Computed values

| crystal | method | unit cell dimension a [Å] | lattice parameter b [Å] | unit-cell parameter c [Å] | D_calc [g/cc] | average nearest-neighbor distance [Å] | minimum nearest-neighbour distance [Å] | experimental value |
|---|---|---|---|---|---|---|---|---|
| B33 HfNi | DFT (PBEsol) | 3.200 | 9.722 | 4.018 | 12.60 | 2.606 | 2.587 | a = 3.202, b = 9.758, c = 4.095 Å (polycrystal, 295 K, X-ray diffraction, on the paper's own axes) |